We ran LDA on α-lithium iridate (C2/m) (remark: in its own antiferromagnetic order) and found that its net magnetic moment is 0.00 μB per atom.

We ran r²SCAN0 on cesium silver bismuth chloride double perovskite (Fm-3m) and found that its elastic constant C33 is 46.0 GPa, its elastic constant C44 is 8.6 GPa and its elastic constant C66 is 8.6 GPa. Measurements on it find a C44 of 8.6 GPa (give or take 1, at 293 K, by Brillouin light scattering, on a single crystal).

When chromium trifluoride (CrF3) (R-3c) is calculated with optB86b-vdW (remark: in its own antiferromagnetic order), the net magnetic moment is 0.00 μB per atom.

When α-KHF2 (I4/mcm) is calculated with PBE (remark: without LO-TO splitting), the highest zone-center phonon frequency is 1419 cm⁻¹. As measured, it has a highest zone-centre phonon of 1450 cm⁻¹ (infrared absorption between 90 and 293 K).

We ran AM05 on ThSi2-type barium digermanide (I41/amd) and found that its formation energy is -0.53 eV per atom.

We ran LDA on alpha-zinc molybdate and found that its formation energy is -2.04 eV per atom. Experiment gives it a formation enthalpy of -1139.7 kJ/mol.

When body-centered cubic niobium metal is calculated with HSE06+D3, the net magnetic moment is 0.00 μB per atom.

When cubic zinc telluride is calculated with vdW-DF3-opt2, the longitudinal speed of sound is 3.71 km/s, the transverse speed of sound is 2.01 km/s and the Debye temperature is 216 K. In experiments on it, the longitudinal speed of sound is 3.8 km/s (298 K) and the Debye temperature is 223 K.

We ran PBEsol on tantalum trichloride (TaCl3) (C2/m) and found that its net magnetic moment is 0.00 μB per atom.

When zirconium orthosilicate (ZrSiO4) (I41/amd) is calculated with PBE, the formation energy is -3.12 eV per atom. Measurements on it find a formation enthalpy of -2034.2 kJ/mol, or -3.5138 eV/atom (zircon, 298.15 K).

When CsCl-type cesium bromide (Pm-3m) is calculated with LDA, the volume is 35.5 Å³ per atom.

We ran PBE on scheelite hafnium germanate and found that its volume is 10.6 Å³ per atom. As measured, HfGeO4 (I41/a) has a volume of 10.34 Å³/atom (diffraction).